Computed values

With r²SCAN, we obtain for the (10-11) surface of Co6MoSi6 (P6/mmm) (3.7 Å film) a work function of 4.83 eV.
With LDA, we obtain for the (11-20) surface of hexagonal RuIr (P-6m2) (8.1 Å film) (remark: doubtful: it includes the strain energy of another functional's geometry) an E_surf of 3.94 J/m^2.
With PBEsol, we obtain for a neutral vacancy on the La sublattice (V_La) (site 3 of 3) in rhombohedral La5YO9 (R3) (30-atom cell) a net spin magnetisation per cell of 2.998 μ_B and a largest atomic spin magnetic moment of 0.266 μ_B.
Calculations on tetragonal CoCu2 (I4/mmm) with PBEsol yield a unit-cell edge length a of 2.459 Å, a unit-cell edge length c of 11.03 Å, a ρ of 9.265 g cm⁻³, an avg. NN distance rNN of 2.459 Å and a minimum nearest-neighbour distance of 2.459 Å.
With PET-OMAD-S+D3(BJ) (machine-learned potential), we obtain for rhombohedral ordered In0.5Ga0.5Se (R3m) an elastic constant C44 of 15.04 GPa and a VRH Poisson's ratio of 0.264.
With PBEsol, we obtain for VZn3 (Pm-3m) a density of states within about 0.4 eV of the Fermi energy of 0.515 states/eV per atom.
Calculations on Zr3Cu2Au2Pb2 (Amm2) with PBE (remark: doubtful: it includes the strain energy of another functional's geometry) yield an E_form of -0.16 eV per atom.
Calculations on a neutral S self-interstitial (S_i) in monoclinic TiSn3S7Se (Cm) (24-atom cell) with r²SCAN yield a displacement d_max of the most displaced host atom of 1.064 Å.
With PBE, we obtain for a neutral Ni self-interstitial (Ni_i) in rhombohedral NiS (30-atom cell) a density of states within about 0.4 eV of the Fermi energy of 0.526 states/eV per atom.
With PBE0@PBE, we obtain for the (010) surface of monoclinic In4GaAlN6 (Cm) (10.2 Å film) an electron affinity (EA) of 3.97 eV.
Calculations on the (010) surface of GeSi3 (Imm2) (12.8 Å film, hydrogen-capped) with rev-vdW-DF2 yield a surface energy referenced to the bulk and molecular H2 of 0.354 J/m^2.
With PBE, we obtain for a N substitutional on O (N_O) (site 2 of 2) in tetragonal Sr2Co2O5 (P4/mmm) (20% N) a net spin magnetisation per cell of 4.311 μ_B and a largest atomic spin magnetic moment of 1.763 μ_B.
Calculations on the (100) surface of TiTaO4 (I-4m2) (5.9 Å film) with PBE yield an E_surf of 0.76 J/m^2.
With r²SCAN, we obtain for orthorhombic SnSe (Pnma) a computed Eg of 0.83 eV. Experiment gives it a band gap of 0.98 eV (orthorhombic layered, 80 K, optical absorption).
Calculations on orthorhombic Ag3Sn (Pmmn) with LDA yield a mean atomic volume of 17.6 Å³ per atom. Experiment gives Ag3Sn (Pmmn) a volume of 18.49 Å³/atom (diffraction).
Calculations on the (001) surface of monoclinic SnGeSi (C2/m) (5.3 Å film, hydrogen-capped) with PBE yield an ionization potential of 4.81 eV.
With PBE, we obtain for the (001) surface of AlPO4 (P21) (4.5 Å film) an E_surf of 0.43 J/m^2.
Calculations on the (11-20) surface of rhombohedral ordered Ga0.8Al0.2Sb (R3m) (6.5 Å film) with PBEsol (remark: doubtful) yield a work function of 4.65 eV.
With PET-MAD-S 1.6 (machine-learned potential), we obtain for monoclinic Ba4CdSnAs4 (Cm) an elastic Debye temperature θD of 190.8 K.
Calculations on the (110) surface of bcc Fe (6.0 Å film) with PBE yield an avg. NN distance rNN of 2.454 Å, a z_max − z_min of the slab's atomic positions of 4.040 Å and a minimum nearest-neighbour distance of 2.454 Å.
Calculations on rhombohedral ordered GaAs0.8Sb0.2 (R3m) with PBEsol yield a unit-cell edge length a of 4.070 Å, a unit-cell edge length c of 49.87 Å, a ρ of 5.362 g cm⁻³, an avg. NN distance rNN of 2.466 Å and a minimum nearest-neighbour distance of 2.441 Å.
Calculations on the (110) surface of β-cristobalite SiO2 (I-42d) (7.1 Å film) with PBEsol yield an electron affinity (EA) of 4.47 eV. Measurements on SiO2 (amorphous) find an electron affinity of 0.9 eV (300 K, approximate).
With PBE0@PBE, we obtain for the (0001) surface of α-quartz GeO2 (P3221) (5.7 Å film) a computed Eg of 4.74 eV. Experimentally, bulk GeO2 (hexagonal, quartz type, P3121) has a band gap of 6.6 eV.
Calculations on the (110) surface of tetragonal SrCaPCl (P4/mmm) (12.1 Å film) with PBEsol+D3(BJ) yield an ionization potential of 3.42 eV.
With PBE, we obtain for monoclinic NbW3Ti2C6 (C2/m) a density of states within about 0.4 eV of the Fermi energy of 0.359 states/eV per atom.
With HSE06@PBE, we obtain for orthorhombic WSeTe (Pnma) a computed direct gap Eg,dir of 1.279 eV.
With PBEsol, we obtain for In3Ga3Sb2As4 (Cm) a Hill-averaged shear modulus GH of 28.31 GPa, a Young's modulus (Voigt–Reuss–Hill average) of 72.46 GPa, a largest normal-mode wavenumber at the simulation cell's Brillouin-zone center of 235.1 cm^-1, an excess enthalpy over a mechanical mixture of R3m InGaSb2 and R3m InGaAs2 of 13.95 meV atom⁻¹, a VRH Poisson's ratio of 0.280 and a Vickers hardness (empirical model) of 4.275 GPa.
Calculations on the (11-20) surface of InAl2NP2 (P3m1) (5.6 Å film) with PBE yield a computed Eg of 0.66 eV.
Calculations on a sheet of 3R-WS2 (R3m) (2 layers) with LDA (remark: doubtful) yield an ionization potential of 5.44 eV. In the lab, WS2 (R3m) shows an ionisation energy of 5.74 eV (film, 1 layer).
Calculations on filled skutterudite LaFe4Sb12 with PBE (remark: doubtful) yield a density of states within about 0.4 eV of the Fermi energy of 0.361 states/eV per atom and a spin polarization near the Fermi level of -19.22 %.
Calculations on rhombohedral ordered Mg0.5Hg0.5S (R3m) with PBE yield a unit-cell edge length a of 4.144 Å and a unit-cell edge length c of 20.11 Å.
Calculations on a neutral vacancy on the Ge sublattice (V_Ge) (site 2 of 2) in trigonal Ge2PbC3 (P3m1) (24-atom cell, from the pure elements) with PBEsol yield an E_f of 3.95 eV.